Computed values

Task: estimate the HISS result for a Na(Ca) center in AuCaBa₃ [R-3m] (1 in 7).
Answer: density of states within about 0.4 eV of the Fermi level 1.022 states/eV per atom

Q: What does DFT (r2SCAN) give for In₈P₂SnAs₅ [P2] (middle pair)?
A: The lattice constant a is 8.606 Å, the lattice constant b is 12.51 Å, the lattice constant c is 8.495 Å and the shortest distance between the two Sn atoms is 6.038 Å.

Q: What does DFT (PBEsol) give for zeta′-SnAu₅?
A: The lattice constant a is 5.080 Å and the lattice constant c is 14.40 Å.
In experiments on SnAu5 (R32), a = 5.092, c = 14.333 Å (diffraction).

Task: estimate the hybrid DFT (HSE06) result for Ga₂Ag₃ [R-3].
Answer: calculated band gap 0.0 eV

Task: estimate the DFT (PBEsol) result for the (0001) face of MoGe₂ (molybdenum digermanide) [P6₂22] (9.0 Å film).
Answer: work function 4.3 eV

Q: What does hybrid DFT (HSE06) give for In₃AuCa₃Ge₂ [P-62m]?
A: The calculated band gap is 0.0 eV.

Q: What does DFT-LDA give for Ti₂SiSb₃ [P-4m2]?
A: The density of states within about 0.4 eV of the Fermi level is 0.408 states/eV per atom.

Task: estimate the DFT (r2SCAN) result for the (11-20) surface of Sc2CS [P63/mmc] (5.1 Å film).
Answer: mean distance to the nearest neighbour 2.265 Å, distance between the film's outermost nuclei 4.127 Å and shortest distance between two atoms 2.134 Å

Q: What does DFT (r2SCAN) give for the (110) Bi₂MgBa₂ surface [Cmc2₁] (4.8 Å film)?
A: The calculated band gap is 1.2 eV.

Task: estimate the DFT (PBEsol) result for an Au(Mg)⁰ center in Au₄YMg₂Sr [R-3m] (32-atom cell, from the pure elements).
Answer: defect formation energy 0.3 eV

Task: estimate the DFT (r2SCAN) result for Au substituting for Pt (site 1 of 3) in Pt3Si [C2/m] (1 in 24).
Answer: density of states within about 0.4 eV of the Fermi level 0.295 states/eV per atom

Q: What does hybrid DFT (HSE06) give for the (010) surface of BaTa2O6 [C2/m] (7.8 Å film)?
A: The calculated band gap is 5.3 eV.
As measured, bulk BaTa2O6 (orthorhombic) has a band gap of 4.1 eV.

Task: estimate the DFT (PBEsol) result for a Mg(Sc)⁰ center (14-fold site) in Au₂Sc₃Mg [P4/mmm] (54-atom cell).
Answer: density of states within about 0.4 eV of the Fermi level 0.905 states/eV per atom

Q: What does hybrid DFT (HSE06) give for Mn substituting for Ti in LiNbO3-type ZnTiO3 [R3c] (1 in 8)?
A: The lattice constant a is 5.069 Å, the lattice constant c is 13.64 Å, the mean distance from the doped site to its 3 nearest neighbours is 1.854 Å and the change in volume per atom is -1.069 %.

Task: estimate the hybrid DFT (HSE06) result for the (110) GaIn₂Sb₃ surface [C2/m] (8.6 Å film) (remark: doubtful).
Answer: density of states within about 0.2 eV of the Fermi level 0.249 states/eV per atom

Task: estimate the DFT (PBEsol) result for a B(N) center (next to 4 Hf, 1 Mo and 1 Ti) in MoTiHf₂N₂ [Amm2] (1 in 8).
Answer: substitution energy 2.7 eV

Task: estimate the DFT-LDA result for the (001) surface of WIr8 [I4/mmm] (3.8 Å film) (remark: doubtful: it includes the strain energy of another functional's geometry).
Answer: surface energy 4.0 J/m²

Task: estimate the PET-OMAD-S (machine-learned potential) result for the (001) Zn₄Ag₂Ba₃ surface [C2/m] (8.9 Å film).
Answer: surface energy 0.4 J/m²

Task: estimate the DFT-LDA result for a neutral Ag-on-Ge antisite in Ag2GeTe3 [Cm] (30-atom cell, from the pure elements) (remark: doubtful: it includes the strain energy of another functional's geometry).
Answer: defect formation energy 0.6 eV

Q: What does hybrid DFT (HSE06) give for Ta2VO6 [P42/mnm] (remark: not the ground state)?
A: The calculated widest gap near the Fermi level is 1.484 eV, the calculated gap between filled and empty levels is 1.484 eV and the largest spin moment on one atom is 2.342 μB.

Task: estimate the r2SCAN+D3(BJ)-ATM result for a Sb(Te) center (4-fold site) in SnTi₄Te₈ [R-3m] (1 in 16) (remark: doubtful).
Answer: substitution energy 0.7 eV

Q: What does DFT (r2SCAN) give for the (100) MoW₂Ta₃ surface [P2/m] (8.4 Å film)?
A: The density of states within about 0.2 eV of the Fermi level is 0.878 states/eV per atom.

Task: estimate the HSE12 result for Cu₈Fe [I4/mmm] (remark: not the ground state).
Answer: calculated band gap 0.0 eV

Task: estimate the DFT (r2SCAN) result for the (110) RuHf₂ surface [P4/mmm] (6.8 Å film).
Answer: work function 4.2 eV